Calculated properties

Crystal; Symmetry; System; Method; Remark; Result; experiment
BaSrHf2O6; Pmm2; -; r2SCAN; -; ΔHf -3.64 eV/atom; -
TiWCP; P-6m2; -0.5% [0001] uniaxial strain; PBE; -; average transverse strain 0.191 %; -
Nb2AlC MAX phase; -; (11-20) in-plane biaxial strain of +0.8%; PBEsol; -; "unit cell dimension a 3.104 Å; unit-cell edge length c 13.95 Å; ρ 6.455 g/cm3; mean nearest-neighbour distance 2.345 Å; shortest bond length from C to its first coordination sphere 2.169 Å; maximum first-shell bond length around carbon 2.179 Å"; unstrained Nb2AlC (P63/mmc): a = 3.107, c = 13.888 Å (X-ray diffraction), density 6.5 g/cm³
hafnium germanate; R-3m; -; SCAN; doubtful; harmonic mean of the directional hole effective masses 2.349 m_e; -
CaZnF4; P4/mmm; -; GW (G0W0 from PBE); -; computed smallest valence-to-conduction band gap at the same k-point 7.363 eV; -
WMoGe2Si2; P4mm; -; PET-MAD-S 1.6 (machine-learned potential); -; ΔHf -0.16 eV/atom; -
In4GaAl3N8; Cm; (001) in-plane biaxial strain of +1%; PW91; -; computed energy gap 0.77 eV; -
SnPbS2; Pmn21; -; PBE; doubtful: it includes the strain energy of another functional's geometry; ΔHf -0.46 eV/atom; -